Compound, Symmetry, Theory, Calculated minimum direct band gap [eV], experiment
BaSrSe2O6, R-3, HSE06, 5.980, -
AlGa2N3, Imm2, GW (G0W0@r2SCAN), 4.051, "AlGa2N3 (alloy, P63mc): band gap 4.09 eV (film, photoluminescence peak)"